Computed values

Task: estimate the PBE result for CuIn2 (No. 38) (at 2 GPa).
Answer: V/N 22 Å³/atom

Task: estimate the WC result for Pr2O3 (P-3m1) (+0.5% uniaxial strain along [0001]).
Answer: density of states N(E) averaged over approximately EF ± 0.2 eV 1.900 states/eV per atom, spin polarisation near the Fermi level 100 % and maximum local spin moment 1.907 μB

Task: estimate the WC result for ZrNb2MoN4 (No. 10).
Answer: formation energy from the elements -1.3 eV per atom

Task: estimate the PBEsol result for NbCrB7C (Pm).
Answer: formation energy from the elements -0.1 eV per atom

Task: estimate the HSE06@PBE result for hexagonal La2O2S (+2.4% uniaxial strain along [0001]).
Answer: calculated bandgap energy 4.4 eV

Q: What does PBEsol give for SiGe (No. 166)?
A: The θD^el is 448.9 K.

Q: What does PBEsol give for Y2Sc4GaN7 (No. 160)?
A: The calculated lowest direct bandgap is 0.873 eV.

Q: What does PBEsol give for Li3FeN2 (No. 72) (-0.5% uniaxial strain along [010])?
A: The net magnetic moment μ is 0.1 Bohr magnetons per atom.

Task: estimate the BLYP result for Sr2RuSnO6 (No. 87) (remark: not the ground state).
Answer: net magnetic moment μ 0.2 Bohr magnetons per atom

Q: What does PBEsol give for K4SnTe4 (No. 215)?
A: The VRH shear modulus G is 5.68 GPa, the aggregate Young's modulus Y (VRH) is 14.92 GPa, the elastic stiffness coefficient c11 is 25.84 GPa, the elastic stiffness coefficient c12 is 7.04 GPa and the elastic stiffness coefficient c44 is 4.01 GPa.

Task: estimate the LDA result for AgInCl4 (No. 12).
Answer: V/N 23 Å³/atom

Task: estimate the MACE-MPA-0 (machine-learned potential) result for Nb6WC2N5 (No. 156).
Answer: V/N 11 Å³/atom

Task: estimate the PBE result for wurtzite GaP (No. 186) (+2.4% uniaxial strain along [11-20]).
Answer: calculated lowest direct bandgap 1.033 eV
Measurements on GaP (P63mc) find a band gap of 2.19 eV (nanostructure, film, 10 K, photoluminescence excitation).

Task: estimate the PBE result for Mg3Hg (No. 221).
Answer: V/N 21 Å³/atom
Experiment gives Mg3Hg (R32) a volume of 21.68 Å³/atom (diffraction).

Task: estimate the PBEsol result for CuAu-ordered AlGaAs2 (P-4m2).
Answer: V/N 23 Å³/atom

Task: estimate the SevenNet-l3i5 (machine-learned potential) result for AlMn (Pm-3m) (remark: without LO-TO splitting).
Answer: top zone-centre optical mode 305 1/cm

Task: estimate the PBE result for purple plague (AuAl2) (Fm-3m) (+0.75% uniaxial strain along [001]) (remark: without LO-TO splitting).
Answer: top zone-centre optical mode 253 1/cm

Task: estimate the PBEsol result for Cu2CoSiS4 (I-42m) (at 10 GPa).
Answer: volumetric strain -8.364 %

Q: What does PBEsol give for Ca2HfZrO6 (No. 123) (remark: doubtful)?
A: The directionally averaged hole effective mass (harmonic mean) is 1.261 m0.

Task: estimate the HSE06 result for a two-dimensional crystal of WS2 (-0.5% biaxial strain in its plane).
Answer: calculated lowest direct bandgap 2.498 eV

Task: estimate the LDA result for Co2P (No. 225) (+2.25% biaxial strain in the (001) plane, other dimensions held).
Answer: wavenumber of the lowest-lying optical phonon at the Brillouin zone centre (negative if imaginary) 289.8 1/cm

Task: estimate the rev-vdW-DF2 result for WMoTe4 (No. 187).
Answer: elastic stiffness coefficient c33 46.85 GPa and elastic stiffness coefficient c44 20.87 GPa

Q: What does PBEsol give for Sc3In2N5 (C2/m) (-0.5% uniaxial strain along [001]) (remark: doubtful: the differences between the cells may be largely numerical noise or rounding)?
A: The electron effective mass is 0.51 m0.

Task: estimate the vdW-DF2 result for Bi4O4Cl3Br (No. 38) (remark: doubtful: it includes the strain energy of another functional's geometry).
Answer: formation energy from the elements -1.3 eV per atom